Computed values

Measurements on CsLuO2 (phase not stated) find a density of 7.8 g/cm³. With r²SCAN, we obtain for CsLuO2 (P63/mmc) a density of 7.99 g/cm³, an energy above competing phases of 5 meV/atom and a cohesive energy of 5.54 eV/atom. Calculations on IrAs3 (Im-3) with HSE06 yield a calculated least direct gap of 0.80 eV. With PBE, we obtain for Mg3OI4 (Ima2) an energy of formation of -1.37 eV per atom. As measured, GdCo5 (P6/mmm) has a saturation moment per atom of 0.2 μB (hexagonal, 0 K). With PBE, we obtain for CaCu5-type GdCo5 a net moment of 0.01 μB per atom. Calculations on Rb2PbBi2 (Ibam) (no spin) with r²SCAN yield a density of 5.54 g/cm³ and a cohesive energy of 2.10 eV/atom. Calculations on MnB2O4 (I-42d) with constrained RPA (on PBEsol's bands without spin) yield a repulsion U in the frontier d bands by constrained RPA of 4.6 eV, a Hund's coupling J in the frontier d bands by constrained RPA of 0.54 eV, a ratio U/W of the frontier d bands by constrained RPA of 2.84 and a ratio of the cost of moving an electron between two ions to its orbitals' spread by hopping of 8.42. With r²SCAN, we obtain for Ti2B2C (R-3m) an energy of formation of -1.05 eV per atom. When K2PdCl6 (Fm-3m) is measured, the volume is 24.86 Å³/atom (diffraction). Calculations on K2PdCl6 (Fm-3m) with PBE yield a volume of 27.6 Å³ per atom. Calculations on LaNi4Sn2 (I4/mcm) with r²SCAN yield a net moment of 0.00 μB per atom. As measured, GdRh2 (Fd-3m) has a net moment of 2.33 μB/atom (roughly, by magnetic measurements). With r²SCAN, we obtain for GdRh2 (Fd-3m) a net moment of 2.34 μB per atom. Calculations on colquiriite-type LiSrAlF6 with PBE yield a net moment of 0.00 μB per atom. Calculations on CuFeBr4 (P-42c) with a study of an altermagnet's splitting in HSE06 (with r2SCAN+rVV10's k-mesh correction) (remark: from a coarse k-mesh) yield a mean altermagnetic splitting in HSE06 of 0.051 eV. With r²SCAN, we obtain for FeIr3 (Pm-3m) a volume of 13.8 Å³ per atom. With r²SCAN, we obtain for Zr2Mn3Cu (R-3m) a volume of 16.6 Å³ per atom. Calculations on TaWB8 (P-6m2) with r²SCAN yield a density of 8.83 g/cm³, a cohesive energy of 6.79 eV/atom and a states at Fermi level of 0.25 per eV per atom. With r2SCAN+rVV10, we obtain for Al2O2ClF (P21) a volume of 17.6 Å³ per atom. Measurements on MgCd(CO3)2 (R-3) find a volume of 10.30 Å³/atom (diffraction). Calculations on dolomite-type MgCd(CO3)2 (R-3) with HSE06 yield a volume of 10.4 Å³ per atom. Calculations on quadruple perovskite YCu3Cr4O12 with r2SCAN+U yield an energy of formation of -2.02 eV per atom. Calculations on CsPbAs (C2/m) with HSE06 yield a calculated band gap of 0.30 eV. With r²SCAN, we obtain for Cs3InCl6 (F-43m) an energy of formation of -1.95 eV per atom. With r²SCAN, we obtain for Co9Se8 (P1) a largest atomic moment of 2.16 μB, a magnetisation of 0.04 T, a size of the spin polarisation at Fermi level of 8 % and a lead of parallel spins over the best other order of -89.3 meV per magnetic atom. Measurements on NaAgZr2F11 (P-1) find a volume of 14.99 Å³/atom (diffraction). Calculations on NaAgZr2F11 (P-1) with r²SCAN yield a volume of 15.3 Å³ per atom. With r²SCAN, we obtain for CuNi2F6 (P42/mnm) a density of 4.93 g/cm³ and a cohesive energy of 4.15 eV/atom. Calculations on chalcopyrite CuGaTe2 (temperature: 300, doping: 20) with r²SCAN yield a complexity factor with 10²⁰ electrons per cm³ at 300 K of 4.3, a ratio of the best axis's peak power factor with electrons at 300 K to the worst axis's at that doping of 1.3, a complexity factor with 10²⁰ holes per cm³ at 300 K of 1.7 and a ratio of the best axis's peak power factor with holes at 300 K to the worst axis's at that doping of 1.0.